Calculations on In substituting for Cd in MgCdTe2 in P4/mmm (1 in 8) with PBE yield an electronic density of states near the Fermi level (within about 0.4 eV) of 0.167 states/eV per atom.
With PBE, we obtain for orthorhombic CuSn4 in Ccce an electronic density of states near the Fermi level (within about 0.4 eV) of 0.427 states/eV per atom.
With PBE, we obtain for Zn substituting for Si in Ni2GeSi in P21/m (1 in 8) an electronic density of states near the Fermi level (within about 0.4 eV) of 0.287 states/eV per atom.
Calculations on an As substitutional on Sb (As_Sb) in aurostibite (gold diantimonide) (substituted fraction x = 1/16) with PBEsol yield an electronic density of states near the Fermi level (within about 0.4 eV) of 0.431 states/eV per atom.
Calculations on trigonal TaTi2Si3C6 in P3m1 with LDA (VWN) (remark: doubtful) yield an electronic density of states near the Fermi level (within about 0.4 eV) of 0.185 states/eV per atom.
With PBEsol, we obtain for orthorhombic monostrontium ruthenate in Imma an electronic density of states near the Fermi level (within about 0.4 eV) of 0.534 states/eV per atom, a spin polarization near EF of -16.49 % and a largest local spin magnetic moment μ_spin of 0.948 Bohr magnetons. Experiment gives SrRuO3 (Pnma) an ordered moment of 1.4 μB (for Ru, at a low temperature, by neutron diffraction, on a powder).
Calculations on Ti substituting for Hf in HfMoCN in P3m1 (1 in 9) with PBEsol yield an electronic density of states near the Fermi level (within about 0.4 eV) of 0.379 states/eV per atom.
Calculations on a neutral vacancy on the Zr sublattice (V_Zr) in cubic ZrTi3N4 in Pm-3m (32-atom supercell) with LAK yield an electronic density of states near the Fermi level (within about 0.4 eV) of 0.385 states/eV per atom.
With SCAN, we obtain for O substituting for N (next to 3 Hf, 2 Ti and 1 Zr) in Hf2ZrTiN4 in P2/m (6.25% O) an electronic density of states near the Fermi level (within about 0.4 eV) of 0.349 states/eV per atom.
With PBE+D3, we obtain for a neutral C interstitial in Cu in Fm-3m (27-atom cell) an electronic density of states near the Fermi level (within about 0.4 eV) of 0.316 states/eV per atom.
With r2SCAN, we obtain for a neutral C interstitial (C_i) in delta-hafnium(III) nitride (32-atom supercell) an electronic density of states near the Fermi level (within about 0.4 eV) of 0.261 states/eV per atom.
With r2SCAN+rVV10, we obtain for In3GaN3As in Pm an electronic density of states near the Fermi level (within about 0.4 eV) of 0.091 states/eV per atom.
Calculations on an As substitutional on Se (As_Se) in trigonal PbSnSSe in P3m1 (substituted fraction x = 1/9) with rev-vdW-DF2 yield an electronic density of states near the Fermi level (within about 0.4 eV) of 0.132 states/eV per atom.
With PBEsol, we obtain for tetragonal SrFeCO2 in P4/mmm an electronic density of states near the Fermi level (within about 0.4 eV) of 0.415 states/eV per atom, a spin polarization near EF of -19.94 % and a largest local spin magnetic moment μ_spin of 1.877 Bohr magnetons.
Calculations on rock-salt tantalum(IV) carbide in Fm-3m with PBE yield an electronic density of states near the Fermi level (within about 0.4 eV) of 0.306 states/eV per atom.
With vdW-DF-C09, we obtain for a neutral vacancy on the Mo sublattice (V_Mo) in hexagonal MoNbS2Se2 in P-6m2 (24-atom supercell) an electronic density of states near the Fermi level (within about 0.4 eV) of 0.783 states/eV per atom.
With LDA, we obtain for an Al substitutional on Sn (Al_Sn) (site 2 of 2) in monoclinic Sn2Si3Ge5 in Cm (substituted fraction x = 1/6) an electronic density of states near the Fermi level (within about 0.4 eV) of 0.096 states/eV per atom.
Calculations on Si6C5Ge in P1 with PBE yield an electronic density of states near the Fermi level (within about 0.4 eV) of 0.100 states/eV per atom.
Calculations on a neutral vacancy on the Si sublattice (V_Si) in fluorite-type cobalt disilicide (24-atom supercell) with LDA yield an electronic density of states near the Fermi level (within about 0.4 eV) of 0.431 states/eV per atom.
Calculations on substitutional In (In_Au) in gold (x_In = 3.7%) with LDA (remark: doubtful: the k-mesh, or the interpolation on it, may be too coarse) yield an electronic density of states near the Fermi level (within about 0.4 eV) of 0.320 states/eV per atom.
With PBEsol, we obtain for TiNb2Al9 in C2/m an electronic density of states near the Fermi level (within about 0.4 eV) of 0.280 states/eV per atom.
Calculations on cubic Sn3SiGe4 in P-43m with PBEsol yield an electronic density of states near the Fermi level (within about 0.4 eV) of 0.062 states/eV per atom and a ΔH_mix relative to SiGe (F-43m) and SnGe (F-43m) of 28.68 meV/atom.
Calculations on a Sn substitutional on In (Sn_In) in tetragonal Pt2CuIn in P4/mmm (x_Sn = 25%) with LAK yield an electronic density of states near the Fermi level (within about 0.4 eV) of 0.249 states/eV per atom.
With PBE, we obtain for monoclinic IrWO5 in Pm an electronic density of states near the Fermi level (within about 0.4 eV) of 0.290 states/eV per atom and a largest local spin magnetic moment μ_spin of 0.000 Bohr magnetons.